Computed values

formula, space group, expt., theory, volume [Å³/atom]
CuGdRbSe3, "Cmcm, no. 63", -, r2SCAN+rVV10, 27
Zr2PS2, "R-3m, no. 166", -, r2SCAN+rVV10, 21
Zn2Au2Ca, "P4/nmm, no. 129", -, r²SCAN, 20
Sr3Ga2Si4, C2/m, -, r²SCAN, 24
Mn2TaGa, P4/mmm, -, r²SCAN, 15
PuAuK2O6, "I4/mmm, no. 139", -, r2SCAN+U, 15
Au3Pd2Ba3, "Cmcm, no. 63", -, r²SCAN, 29
ZnSb4N6H18S7, "P-1, no. 2", -, r2SCAN+rVV10, 14
orthorhombic lithium gallium selenide, -, volume = 22.98 Å³/atom (diffraction), r²SCAN, 23
Rb2SrNp2O7, I4/mmm, -, r2SCAN+U, 18
URb2Sb2Se6, "C2/m, no. 12", -, r2SCAN+rVV10, 33
AlIn3Zn4Ca2, "P-4m2, no. 115", -, r²SCAN, 22
RhNi12Ge3, "P4/mmm, no. 123", -, r²SCAN, 11
AuPdMn2, "Pmmm, no. 47", -, r²SCAN, 16
Y9Al3O2, P-3m1, -, r²SCAN, 23
ZrHfY2As4, "P2/m, no. 10", -, r²SCAN, 22